First-principles data

CsCl-type IRb [No. 221], at p = 1 GPa | DFT-PBE | ρ: 4.200 g/cm³ | mean NN distance: 3.792 angstrom | minimum Rb–neighbor distance d_min: 3.792 angstrom; vs measured: IRb (cubic, Fm-3m) at ambient pressure: density = 3.55 g/cm³ (298 K)
AlBN2 [No. 156] | PBE+D3(BJ) (remark: doubtful) | unit cell dimension c: 20.46 angstrom
BrHgP [No. 8], (001) in-plane biaxial strain of -0.75% | PBE+D3(BJ) | average volume per atom: 28 Å^3/atom
cubic O3SrZr | DFT-PBEsol | average volume per atom: 14 Å^3/atom; vs measured: O3SrZr (Pnma): volume = 13.79 Å³/atom (diffraction)
Hf2O6PbSr [No. 25] | DFT-PBE (remark: doubtful) | average electron effective mass: 1.06 m_0
defect chalcopyrite Ga2S4Zn, -1% [100] uniaxial strain | DFT-PBEsol | calculated bandgap: 2.3 eV
AgMo [No. 166] | DFT-PBEsol | mean density of states in a window of roughly ±0.2 eV centred on E_F: 0.753 states/eV per atom | average electron speed at the Fermi level: 5.921 10⁵ m/s
4H-ZnS [P63mc] | DFT (LDA) | heat of formation: -0.9 eV/atom; vs measured: ZnS (phase not stated): formation enthalpy = -202.9 kJ/mol (298 K)
HfO6Pb2Sn [No. 123] | HSE06@PBE | calculated bandgap: 3.6 eV
Cd2SSe [Pmn21] | PBE0 | calculated minimum direct band gap: 2.422 eV
MoTe4W [No. 187], (0001) in-plane biaxial strain of +1.6% | DFT (LDA) | ΔE vs. the undeformed cell: 5.882 meV atom⁻¹ | average in-plane stress (σ_xx + σ_yy)/2 (tensile > 0): 2.575 GPa
Hg4SSe3 [No. 215] | Stillinger-Weber (force field) | average volume per atom: 27 Å^3/atom
delafossite CuAlO2 [R-3m] | DFT-PBE | static relative permittivity: 10; vs measured: static permittivity = 5.5 (single crystal, along c, polarized infrared reflectance)
TiRuNiIr [P4mm] | DFT-PBE (remark: doubtful: it includes the strain energy of another functional's geometry) | heat of formation: -0.2 eV/atom
Cu4In3AlO8 [P2/m], at 2 GPa | PET-OMat-S (machine-learned potential) | average volume per atom: 13 Å^3/atom
Cl8TiZr [No. 3], (001) in-plane biaxial strain of +1.5% | DFT (LDA) | average electron effective mass: 4.34 m_0
zinc-blende BeO | GW (G₀W₀@PBE) | calculated bandgap: 9.4 eV; vs measured: BeO (P63mc): band gap = 10.6 eV
S2Ti [No. 164], (0001) in-plane biaxial strain of +1.5% | DFT (LDA) | average volume per atom: 18 Å^3/atom; vs measured: unstrained S2Ti (P-3m1): volume = 18.96 Å³/atom (diffraction)
Cu3NbTi [No. 107], (001) in-plane biaxial strain of +1.5% | DFT-PBEsol | unit-cell edge length a: 3.121 angstrom | unit cell dimension c: 14.16 angstrom | ρ: 7.981 g/cm³ | mean NN distance: 2.569 angstrom | shortest Cu–neighbor distance in the first coordination shell: 2.518 angstrom | maximum first-shell Cu–neighbour separation r_max: 3.151 angstrom
defect chalcopyrite Ga2HgSe4 [No. 82], -1.5% [001] uniaxial strain | MS2 | average electron effective mass: 0.14 m_0
YSc2In2N5 [R3m] | DFT (LDA) (remark: doubtful: it includes the strain energy of another functional's geometry) | heat of formation: -1.4 eV/atom
BP [No. 194], -1% [1-100] uniaxial strain | rev-vdW-DF2 | average volume per atom: 16 Å^3/atom; vs measured: unstrained BP (F-43m): volume = 11.77 Å³/atom (diffraction)
Ge3SiO8 [P2/m] | HSE06@PBE | calculated bandgap: 3.7 eV
HfIrO8Ru2 [No. 10] | LAK (remark: doubtful: it includes the strain energy of another functional's geometry) | heat of formation: -1.9 eV/atom